Computed values

MnP-type FeP (Pnma), +1.5% biaxial strain in the (001) plane; PET-OMat-S (machine-learned potential); cell volume per atom 11.6 Å3/atom [observed: unstrained FeP (Pnma): volume 11.80 Å³/atom (diffraction)]
Co₂Fe₅ (Fmmm), ε_biax = -1.2% in the (001) plane; EAM (force field); cell volume per atom 11.3 Å3/atom
wurtzite InP (P6₃mc), uniaxial strain ∥ [0001]: +1.5%; Vashishta (force field); cell volume per atom 26.0 Å3/atom [observed: unstrained InP (F-43m): volume 25.27 Å³/atom (diffraction)]
AlIn₃P₂Sb₂ (R3m); SevenNet-l3i5+D3(BJ) (machine-learned potential); cell volume per atom 28.4 Å3/atom